compound & space group & case & method & remark & result & expt. \\
\hline
HfVO4 & Pmc21 & - & DFT (LDA) & doubtful & spin polarization around the Fermi energy 46.46 % & - \\
lanthanum indium carbide (La₃InC) & Pm-3m & - & DFT-PBE & - & Poisson's ratio (Voigt–Reuss–Hill average) 0.233; v_L (polycrystal) 4.096 km/s; transverse sound velocity v_t of the polycrystalline aggregate 2.417 km/s; Debye characteristic temperature from elastic data 260.0 K & - \\
zirconium titanium oxide (ZrTi₂O₆) & C2 & (100) biaxial strain, ε = +0.75% & DFT-PBEsol & - & electron effective mass m* 1.18 m0 & - \\
ordered Mg₀.₅Zn₀.₅O & R-3m & - & DFT (r2SCAN) & doubtful: it includes the strain energy of another functional's geometry & total energy with respect to the Cmmm (form 1) structure -32.92 meV atom⁻¹ & - \\
Cd2PI & R3m & +2% uniaxial strain along [1-100] & DFT-PBEsol & - & cell length a 4.395 angstrom; c 22.54 angstrom; ρ 5.135 g cm⁻³; ⟨d_NN⟩ 2.588 angstrom; min. P–1NN distance 2.437 angstrom; largest P–ligand distance in the first coordination shell 2.526 angstrom & - \\
scandium cobalt arsenide (Sc₂Co₃As₄) & I4/mmm & - & DFT-PBE & - & cell length a 3.839 angstrom; c 37.97 angstrom & - \\
indium gallium aluminum sulfide (In₂GaAlS₆) & P-6m2 & under 0.5 GPa & DFT-PBEsol & doubtful: the gap is so narrow that the bands may be crossed or inverted & calculated smallest direct gap 0.180 eV & - \\
Ge9Si & R3m & +2.4% biaxial strain in the (0001) plane & GFN1-xTB (tight binding) & - & volume 24.9 Å³ per atom & - \\
GaSr₂SbO₆ & Fm-3m & - & rSCAN & doubtful & hole effective mass (harmonic mean over directions) 1.006 m0 & - \\
ordered Cd₀.₇₅Zn₀.₂₅Se & P-43m & - & DFT-PBE & - & lowest zone-center optical phonon frequency (negative if imaginary) 42.39 cm^-1 & - \\
wurtzite CuI & P6₃mc & +2% uniaxial strain parallel to [0001] & MS2 & - & volume 27.1 Å³ per atom & unstrained CuI (P63mc): volume = 28.51 Å³/atom (diffraction) \\
BaSiSO₆ & F-43m & - & DFT (LDA) & without LO-TO splitting & highest-frequency Γ mode without LO–TO splitting 669 cm^-1 & - \\
NiAs2 & Fm-3m & +0.5% uniaxial strain along [110] & MACE-MPA-0 (machine-learned potential) & without LO-TO splitting & highest-frequency Γ mode without LO–TO splitting 136 cm^-1 & - \\
NiCu3 & R-3m & +1% biaxial strain in the (0001) plane & MEAM (force field) & - & volume 11.7 Å³ per atom & - \\
molybdenum carbide (MoC) & F-43m & - & PET-MAD-S 1.6 (machine-learned potential) & - & volume 12.8 Å³ per atom & - \\
Zn₂SiGeSb₄ & Pc & - & MS2 & doubtful: the gap is so narrow that the bands may be inverted & electron effective mass m* 0.21 m0 & - \\
α-NiS & P6₃/mmc & under biaxial strain of +2.4% in the (11-20) plane, other dimensions fixed & PET-OMat-S (machine-learned potential) & without LO-TO splitting & highest-frequency Γ mode without LO–TO splitting 242 cm^-1 & unstrained NiS (R3m): highest zone-centre phonon = 370 cm⁻¹ (Raman) \\
niobium aluminum nitride (Nb₄AlN₅) & C2/m & (100) biaxial strain, ε = -1% & DFT-PBE & - & calculated VBM–CBM gap 0.00 eV & - \\
stannite Cu2HgGeS4 & I-42m & - & DFT-PBE & - & volume 20.7 Å³ per atom & volume = 19.84 Å³/atom (diffraction) \\
CoRu & P3m1 & - & DFT (LDA) & doubtful & D(E) averaged from about 0.2 eV below to about 0.2 eV above E_F 1.390 states/eV per atom; spin polarization around the Fermi energy -11.51 %; highest spin magnetic moment among all atomic sites 1.368 μB & - \\
scandium yttrium nitride (Sc₃Y₂N₅) & I4/mmm & - & DFT-PBE & - & lowest zone-center optical phonon frequency (negative if imaginary) 44.06 cm^-1 & - \\
intermetallic Gd₂RhGa₈ & P4/mmm & - & PBE+U & - & enthalpy of formation -0.54 eV/atom & - \\
TiSiO4 & F-43m & - & MACE-MPA-0 (machine-learned potential) & - & lowest zone-center optical phonon frequency (negative if imaginary) -57.96 cm^-1 & - \\
rock-salt AgCl & - & under biaxial strain of +1% in the (001) plane, other dimensions fixed & TASK & - & hole effective mass (harmonic mean over directions) 0.659 m0 & - \\
RuNiCo2 & P4/mmm & - & WC & doubtful: it includes the strain energy of another functional's geometry & enthalpy of formation 0.15 eV/atom & - \\
intermetallic Ti₃TaCo₈ & R3m & - & PET-OMat-S (machine-learned potential) & - & B_0 186 GPa & - \\
strontium titanium oxide (SrTiO₃) & Amm2 & +3% [001] uniaxial strain, lateral dimensions fixed & DFT-PBEsol & - & calculated smallest direct gap 2.508 eV & unstrained SrTiO3 (cubic perovskite): smallest direct gap = 3.75 eV (Γ-Γ) \\
Zn₂CdSeTe₂ & Cm & - & DFT (LDA) & - & calculated VBM–CBM gap 0.72 eV & - \\
sodium tantalum niobium oxide (Na₂TaNbO₆) & R3 & - & DFT-PBE & - & volume 12.3 Å³ per atom & - \\
InAl2NSb2 & I-4m2 & - & PET-OMat-S (machine-learned potential) & - & volume 22.9 Å³ per atom & - \\
Ba6SiGeO10 & I-42m & -0.5% biaxial strain in the (110) plane & MACE-MPA-0 (machine-learned potential) & - & volume 17.8 Å³ per atom & - \\
ZnSiSb₂ & P4/mmm & - & DFT (r2SCAN) & doubtful & D(E) averaged from about 0.2 eV below to about 0.2 eV above E_F 0.428 states/eV per atom & - \\